According to EAM (force field), Al2CuTi3 (No. 10) (shear strain of +6.75% between the [001] and [010] directions) has an energy relative to the unstrained cell of 6.425 meV/atom and a shear stress of 1.793 GPa.
At the DFT (PBE) level, CoPd (No. 187) shows a density of states within about 0.2 eV of the Fermi level of 1.046 states/eV per atom, a mean Fermi velocity of 3.324 10⁵ m/s, a spin polarisation near the Fermi level of -73.33 % and a largest spin moment on one atom of 1.976 μB. Experimentally, CoPd (phase not stated) has an ordered moment of 1.97 μB (for Co, neutron diffraction).
According to r2SCAN meta-GGA, L12 InPt3 (biaxial ε∥ = -1.6%, (111) plane) (remark: doubtful: it includes the strain energy of another functional's geometry) has an energy relative to the unstrained cell of 18.50 meV/atom.
At the EAM (force field) level, PdFe (R-3m) (remark: not the ground state) shows a shear modulus (Hill average) of 51.41 GPa, a Young's modulus (Hill average) of 139.1 GPa, an elastic constant C11 of 255.0 GPa, an elastic constant C12 of 127.7 GPa, an elastic constant C13 of 99.94 GPa and an elastic constant C33 of 251.5 GPa.
At the DFT (PBEsol) level, ordered TiSi0.5Ge1.5 (No. 156) (same cell size and shape as Sn2SiGe3) shows a density of states within about 0.4 eV of the Fermi level of 0.644 states/eV per atom.
At the DFT (PBEsol) level, Cu3KMnS4 (No. 215) (biaxial ε∥ = -0.75%, (001) plane) shows a density of states within about 0.2 eV of the Fermi level of 0.576 states/eV per atom, a spin polarisation near the Fermi level of 100 %, a largest spin moment on one atom of 2.562 μB, an energy relative to the unstrained cell of 0.187 meV/atom and a mean in-plane stress, positive in tension of -0.183 GPa.
At the DFT (PBE) level, AlCoPtTi (No. 47) (biaxial ε∥ = -0.8%, (001) plane) shows a volume of 14 Å³/atom.
According to DFT (PBEsol), AsBr2RbSn2 (No. 187) has an energy of formation of -0.8 eV/atom.
At the DFT (PBE) level, O6SnSr2Ti (No. 25) shows an energy of formation of -2.7 eV/atom.
At the PET-OMat-S (machine-learned potential) level, hafnium(IV) nitride (No. 220) shows a volume of 16 Å³/atom.
At the DFT (PBE) level, GeO4Ti (No. 31) (remark: without LO-TO splitting) shows a top optical phonon of 776 cm-1.
According to revPBE, Ba2NbO6Sn (No. 123) (biaxial ε∥ = -0.75%, (001) plane) (remark: doubtful) has a density of states within about 0.2 eV of the Fermi level of 0.135 states/eV per atom.
According to PET-OMat-S (machine-learned potential), Ag5Pd3 (No. 139) (remark: without LO-TO splitting) has a top optical phonon of 182 cm-1.
At the HSE03 level, a two-dimensional structure of molybdic oxide (uniaxial ΔL/L0 = +1% along the in-plane direction orthogonal to a shortest lattice vector) shows an ionization energy of 9.5 eV.
According to DFT-LDA, cubic lead hafnate (No. 221) (Pmmm initial structure) has a calculated band gap of 2.4 eV. Experiment gives PbHfO3 (perovskite, Pbam) a band gap of 3.4 eV (optical measurement).
At the PBE+U level, CrF7Na2Pd (No. 74) shows a largest spin moment on one atom of 2.880 μB.
At the DFT (PBE) level, Co3Fe4Ni (No. 229) shows a density of states within about 0.4 eV of the Fermi level of 0.939 states/eV per atom, a spin polarisation near the Fermi level of -67.29 % and a largest spin moment on one atom of 2.774 μB.
According to DFT-LDA, ordered In0.75Ga0.25P (No. 217) (remark: without LO-TO splitting) has a top optical phonon of 309 cm-1.
According to Tersoff (force field), ordered Si0.5Ge0.5 (No. 40) (shear strain of +3% between the [001] and [010] directions) (remark: without LO-TO splitting) has a top optical phonon of 502 cm-1. Experiment gives Si0.5Ge0.5 (diamond-type random alloy, Fd-3m) a highest zone-centre phonon of 490 cm⁻¹ (film, 300 K, Raman scattering).
According to r2SCAN meta-GGA, a two-dimensional structure of cobalt dichloride (biaxially strained in plane by +3.6%) has a lowest optical phonon at the zone centre (negative if imaginary) of 154.2 cm⁻¹.
At the revPBE+D3(BJ) level, tellurium (No. 221) shows a bulk modulus of 62 GPa. In experiments on Te (P3121), the bulk modulus is 23 GPa (measurement temperature between 1 and 300 K).
According to DFT (PBE), CuRh (No. 187) has a lattice constant a of 2.664 Å, a lattice constant c of 4.330 Å, a density of 10.38 g/cm³ and a mean distance to the nearest neighbour of 2.656 Å.
According to MACE-MPA-0 (machine-learned potential), Al4As2PSb (No. 25) has a bulk modulus of 76 GPa.
According to DFT (PBEsol), scandium niobate (No. 115) has an energy of formation of -3.1 eV/atom.